hexagonal Cr4AlGeC2 (P-6m2, #187) was studied in PET-OMat-S (machine-learned potential), where its elastic stiffness c44 equals 98.72 GPa. HfN (Fm-3m) (on the lattice of TiN) was studied in WC, where its mean density of states in a window of roughly ±0.2 eV centred on E_F equals 0.245 states/eV per atom and its avg. Fermi velocity v_F equals 12.81 10⁵ m/s. hexagonal Zr3O (P6322, #182) (+0.5% biaxial strain in the (10-10) plane) was studied in DFT (PBEsol), where its mean atomic volume equals 17.5 Å^3/atom. Experiment gives unstrained Zr3O (R-3c) a volume of 17.83 Å³/atom (diffraction). Within DFT (PBEsol), hexagonal Mg2LaTe3F (P-6m2, #187) (+0.8% biaxial strain in the (0001) plane) is found to have an ε_⊥ (normal to the (0001) plane) of -0.529 %. hexagonal V2W3N5 (P-6m2, #187) was studied in PET-MAD-S 1.6 (machine-learned potential), where its mean atomic volume equals 9.5 Å^3/atom. Within DFT (PBE), CsCl-type FeAl (-1.2% biaxial strain in the (001) plane) (remark: without LO-TO splitting) is found to have a highest Γ-point phonon frequency of 356 cm^-1. Within PET-MAD-S 1.6 (machine-learned potential), orthorhombic TiTaAl2 (Amm2, #38) (+1% biaxial strain in the (010) plane) is found to have an E_strained − E_unstrained of 2.598 meV per atom and a mean in-plane stress σ_∥ (positive = tensile) of 2.472 GPa. Within DFT (PBE), rhombohedral Mg2GeSiO6 (R3, #146) (R3 order with 25% unlike pairs) is found to have a cell length a of 4.901 Å, a lattice parameter c of 13.77 Å, a crystallographic density D_x of 4.266 g/cm^3 and an average nearest-neighbor distance of 1.867 Å. monoclinic ordered PtGe0.25Si0.75 (Pm, #6) (+1% biaxial strain in the (001) plane, other dimensions held) was studied in DFT (PBE), where its average nearest-neighbor distance equals 2.451 Å, its minimum distance from Pt to its nearest neighbors equals 2.422 Å and its longest Pt–neighbour distance in the first coordination sphere equals 3.067 Å. trigonal HfTaVTe6 (P3m1, #156) was studied in PBE+D3(BJ), where its mean density of states in a window of roughly ±0.2 eV centred on E_F equals 0.610 states/eV per atom, its spin polarization ratio near the Fermi energy equals 32.63 % and its maximum local spin moment equals 1.296 μB. Within PBE+U, orthorhombic Mg2CoV2O8 (Cmce, #64) is found to have a mean atomic volume of 11.5 Å^3/atom. Within PBE+D3(BJ), trigonal WReSSe3 (P3m1, #156) is found to have a crystallographic density D_x of 9.394 g/cm^3, an average nearest-neighbor distance of 2.491 Å, a cell length a of 3.208 Å, a lattice parameter c of 12.67 Å and an avg. NN distance at the Re site (6 neighbors) of 2.531 Å. Co3NiSi4 (R3) (on the lattice of Co3PtSi4) was studied in DFT (PBE), where its mean density of states in a window of roughly ±0.2 eV centred on E_F equals 0.421 states/eV per atom. Within r2SCAN meta-GGA, trigonal NbMoN2 (P-3m1, #164) (+1% uniaxial strain along [0001]) is found to have a mean density of states in a window of roughly ±0.2 eV centred on E_F of 0.394 states/eV per atom. MgCdTe2 (R3m) was studied in DFT (PBEsol), where its lowest ω_opt(Γ) (< 0 if imaginary) equals 33.69 cm^-1. Within SevenNet-l3i5 (machine-learned potential), tetragonal KCuCl2 (P4/mmm, #123) is found to have a Voigt–Reuss–Hill shear modulus of 12.17 GPa, a Hill Young's modulus E_H of 31.76 GPa, an elastic stiffness c11 of 43.18 GPa, an elastic stiffness c12 of 27.03 GPa, an elastic stiffness c13 of 12.25 GPa and an elastic stiffness c33 of 55.35 GPa. tetragonal Cu2TlSe2 (I4/mmm, #139) (-1.2% biaxial strain in the (100) plane) was studied in DFT (PBE), where its mean density of states in a window of roughly ±0.2 eV centred on E_F equals 0.497 states/eV per atom, its E_strained − E_unstrained equals 1.344 meV per atom and its mean in-plane stress σ_∥ (positive = tensile) equals -0.845 GPa. orthorhombic Bi2O3 (Fdd2, #43) was studied in DFT (PBE) (remark: doubtful), where its average nearest-neighbor distance equals 2.179 Å, its cell length a equals 11.10 Å and its b-axis length equals 17.88 Å. Within SevenNet-0 (machine-learned potential), cubic SrCdDySbO6 (F-43m, #216) is found to have a mean atomic volume of 14.6 Å^3/atom. rhombohedral Ta5Al2C3 (R-3m, #166) (at 16 GPa) was studied in DFT (PBE), where its cell length a equals 3.036 Å, its lattice parameter c equals 48.69 Å, its crystallographic density D_x equals 12.75 g/cm^3, its average nearest-neighbor distance equals 2.282 Å, its minimum distance from C to its nearest neighbors equals 2.149 Å and its longest C–neighbour distance in the first coordination sphere equals 2.185 Å. A sheet of Cr2I2ClBr3 was studied in SCAN, where its maximum local spin moment equals 3.021 μB. trigonal In3Ga3N4As2 (P3m1, #156) (+1% biaxial strain in the (10-10) plane, other dimensions held) was studied in DFT (PBE), where its average nearest-neighbor distance equals 2.205 Å, its minimum distance from As to its nearest neighbors equals 2.379 Å and its longest As–neighbour distance in the first coordination sphere equals 2.555 Å. AlGa3O6 (R3) was studied in r2SCAN meta-GGA, where its mean atomic volume equals 9.3 Å^3/atom. La3AlGe (Pm-3m) was studied in PET-OMat-S (machine-learned potential), where its lowest ω_opt(Γ) (< 0 if imaginary) equals -66.96 cm^-1.